Computed values

With PBEsol, we obtain for Ti₂NbMoAl₁₂ (space group Pmmm) (-0.5% biaxial strain parallel to (100)) a maximum first-shell bond length around titanium of 2.844 Å and an out-of-plane strain ε⊥ for the (100) orientation of 0.322 %.
In the lab, HfMn2 (P63/mmc) shows a formation enthalpy of -60.9 kJ/mol, or -0.2104 eV/atom (powder, high-temperature direct synthesis calorimetry). With PBEsol, we obtain for HfMn₂ (space group P6₃/mmc) a ΔHf of -0.31 eV atom⁻¹.
With WC, we obtain for gamma′-Fe₄C (spin polarization neglected) a N(E) within ~0.4 eV of EF of 2.015 states/eV per atom.
With PBE, we obtain for Sn₅S₂Se₃ (space group R-3m) (-1% uniaxial strain parallel to [100]) an energy relative to the unstrained structure of 0.483 meV per atom and a uniaxial stress (tension positive) of -0.572 GPa.
Calculations on Cd₂Be₂S₃Se (space group Pmm2) with PET-MAD-S 1.6+D3(BJ) (machine-learned potential) yield a ΔHf of -0.93 eV atom⁻¹.
With rigid-ion Morse (force field), we obtain for MnGeO₃ ilmenite (-2% uniaxial strain parallel to [0001]) an energy relative to the unstrained structure of 3.130 meV per atom and a uniaxial stress (tension positive) of -4.774 GPa.
With GFN1-xTB (tight binding), we obtain for Pb₃SnSe₄ (space group P4/mmm) a cell volume per atom of 25.0 A^3/atom.
With PBEsol, we obtain for FeTeSe (space group Pmn21) (+1.5% uniaxial strain along [010]) a maximum first-shell bond length around iron of 2.485 Å and an average transverse strain of -0.352 %.